Within DFT-PBEsol, SnIn2GeO6 (R3) is found to have a formation energy of -1.53 eV per atom.
Within rSCAN, a Zn_Ga center in Al₃GaN₄ (Pm3̄m) (1 out of 4) (remark: doubtful: it includes the strain energy of another functional's geometry) is found to have a substitution energy of 1.91 eV.
In the lab, SnSe2 (P-3m1) shows a volume of 25.74 Å³/atom (diffraction). SnSe2 (Fdd2) was studied in DFT (LDA), where its volume equals 28.6 Å³ per atom.
Within PBE+D3(BJ), 1T-PtSSe is found to have a volume of 18.4 Å³ per atom.
Within DFT-PBE, a Si_N center in CuAu-ordered AlGaN₂ (1 out of 16) is found to have a lattice constant a of 3.217 Å, a lattice constant c of 4.555 Å, a mean distance from the doped site to its 4 nearest neighbours of 2.276 Å and a change in volume per atom of 5.266 %.
A neutral Vac_Co center (4-fold site) in spinel cobalt(II,III) oxide (supercell size: 28 atoms) was studied in DFT-PBE, where its mean outward shift of the defect site's first shell of neighbours equals 0.079 Å and its largest shift of a host atom equals 0.080 Å.
Within DFT-PBEsol, the (10-10) surface of eta-MgZn2 (P63/mmc) (8.9 Å film) is found to have a work function of 3.95 eV.
The (010) facet of diaspore (HAlO₂) (4.3 Å slab) was studied in WC, where its ionization energy equals 8.43 eV.